Within PET-OMAD-S (machine-learned potential), Bi1 P1 Te1 [P3m1, trigonal] (remark: doubtful: it includes the strain energy of another functional's geometry) is found to have a formation enthalpy of 0.06 eV/atom.
Cr1 N6 Nb3 Ti2 [P3m1, trigonal] (-1% uniaxial strain along [11-20]) was studied in PET-OMat-S (machine-learned potential), where its mean atomic volume equals 10.1 Å³ per atom.
otavite (CdCO3) [R-3c, rhombohedral] was studied in GGA-PBE, where its calculated band-gap energy equals 2.64 eV.
Within GGA-PBE, Sr2AgAuP2 [P-6m2] is found to have a mass per unit volume of 6.310 g cm⁻³, a mean nearest-neighbor separation of 2.799 Å, an a-axis lattice constant of 4.405 Å, a cell parameter along the c axis of 8.489 Å and an average P-site bond length (3 nearest neighbors) of 2.543 Å.
La1 O8 Si2 Ta1 [I-4m2, tetragonal] was studied in GGA-PBEsol, where its bulk modulus K equals 194 GPa.
marcasite FeTe2 [Pnnm, orthorhombic] (+1% uniaxial strain along [010]) was studied in PET-OMat-S (machine-learned potential), where its mean atomic volume equals 21.4 Å³ per atom. Experimentally, unstrained FeTe2 (Pnnm) has a volume of 21.44 Å³/atom (diffraction).
Within Stillinger-Weber (force field), CdHg2STe2 [P3m1] is found to have a wavenumber of the lowest-lying optical phonon at the Brillouin zone centre (negative if imaginary) of 35.33 1/cm.
Within AM05, δ-WN [P-6m2, hexagonal] (remark: doubtful: it includes the strain energy of another functional's geometry) is found to have a formation enthalpy of -0.19 eV/atom. In the lab, it shows a formation enthalpy of -24.5 kJ/mol (δ, WC-type, 298 K).
La1 Pb3 [Pm-3m, cubic] (on the lattice of LaSn3) was studied in GGA-PBEsol (remark: doubtful), where its average vF equals 5.673 10⁵ m/s.
Cu6 Sb1 Sn1 [Pmm2, orthorhombic] (+1.5% uniaxial strain along [001]) was studied in GGA-PBE, where its a-axis lattice constant equals 4.307 Å, its cell length b equals 5.557 Å, its cell parameter along the c axis equals 4.994 Å, its mass per unit volume equals 8.639 g cm⁻³, its mean nearest-neighbor separation equals 2.653 Å and its minimum first-shell distance around Cu equals 2.610 Å.
Within GGA-PBE, 3C-AlN (+1.5% biaxial strain in the (111) plane) is found to have a total energy per atom referenced to zero strain of 6.982 meV/atom and a mean in-plane stress σ∥ (positive = tensile) of 6.805 GPa.
ordered In0.5Ga0.5Se [P63mc, hexagonal] was studied in PBE+D3(BJ), where its a-axis lattice constant equals 3.892 Å, its cell parameter along the c axis equals 16.41 Å, its mass per unit volume equals 5.282 g cm⁻³ and its mean nearest-neighbor separation equals 2.571 Å.
C1 Si3 [P3m1, trigonal] (+1.2% uniaxial strain along [0001]) was studied in GGA-PBEsol, where its DOS near EF (about ±0.2 eV) equals 0.264 states/eV per atom, its average vF equals 6.190 10⁵ m/s and its uniaxial stress (+ tensile, − compressive) equals 2.158 GPa.
K1 Rb1 S3 [Cmc21, orthorhombic] was studied in DFT-LDA, where its hole effective mass (harmonic mean over directions) equals 2.666 m_e.
Ni1 Pd1 [P-6m2, hexagonal] (on the lattice of NiCu) was studied in GGA-PBEsol, where its mean nearest-neighbor separation equals 2.467 Å and its average Pd-site bond length (12 nearest neighbors) equals 2.481 Å.
Ge2 Ni1 Pt1 [P21/m, monoclinic] was studied in GGA-PBEsol, where its minimum first-shell distance around Pt equals 2.491 Å and its largest Pt–ligand distance in the first coordination shell equals 2.957 Å.